First-principles data

Q: What does Golden-rule ionisation rates on PBE orbitals with energies corrected to HSE06 give for a 40 µm thick 2H-GaN layer with a doping concentration of 2 × 10¹⁵ cm⁻³?
A: The holes' ionisation threshold is 4.49 eV.

Q: What does HSE06+D3 give for Al2 Cu1 I1 Te3 (Cm, no. 8)?
A: The volume is 29 Å³/atom.

Task: estimate the r²SCAN+rVV10 result for Se2 Th1 (Fm$\bar{3}$m, no. 225).
Answer: density 7.68 g/cm³, energy above competing phases 34 meV/atom and cohesive energy 5.95 eV/atom
When Se2 Th1 (PbCl2 type, Pnma) is measured, the density is 8.5 g/cm³ (X-ray density, X-ray diffraction).

Q: What does r²SCAN+rVV10 give for Pt1 Sb1 Ti1 (F$\bar{4}$3m, no. 216)?
A: The volume is 20 Å³/atom.

Task: estimate the DFT (r2SCAN) result for the (110) surface of Au2ZrGa (Fm-3m).
Answer: work function 4.5 eV

Q: What does r²SCANh give for Nd4CdS5F4 (P4/nmm) (remark: 4f levels left out)?
A: The calculated band gap is 1.5 eV.

Q: What does our DFT code (PBEsol) give for Si: silicon with 1 As and 1 C added, and 3 Si removed, structure f0dc77?
A: The energy from the start is -0.39 eV.

Task: estimate the GW (G0W0 from r²SCAN) result for calcite-type ScBO$_3$ (start: r²SCAN).
Answer: calculated band gap 7.6 eV

Task: estimate the learned potential, on a structure that it relaxed and DFT didn't result for the (001) surface of orthorhombic Ag2SO4 (Fddd).
Answer: adsorption energy of CO by a learned potential, which relaxed the structure -0.48 eV

Q: What does DFT (PBE) give for the (111) surface of PbO2 (Fm-3m)?
A: The surface energy is 0.5 J/m2.

Task: estimate the DFT (r2SCAN) result for BaCO3 (R3m).
Answer: calculated least direct gap 5.37 eV

Q: What does DFT (PBE) give for the (101) surface of Ag1 Ca1 Sb1 (Pnma, no. 62)?
A: The surface energy is 0.6 J/m2.

Task: estimate the G0W0 from r²SCAN result for Cl1 Li1 O3 (R$\bar{3}$, no. 148).
Answer: calculated band gap by G0W0 8.57 eV

Task: estimate the DFT (PBE) result for Hg2 Rh1 (P4/mmm, no. 123).
Answer: volume 22 Å³/atom
Experiment gives it a volume of 20.70 Å³/atom (diffraction).

Task: estimate the VASP (PBE) result for zinc-blende SiC(111) with 66.7% F and 33.3% Cl coverage on the Si face (remark: counted from the hydrogen-terminated face).
Answer: added surface stress -0.823 N/m

Q: What does r²SCAN+rVV10 give for Cl2 Co1 (P$\bar{3}$m1, no. 164)?
A: The exfoliation energy is 14.0 meV/Å².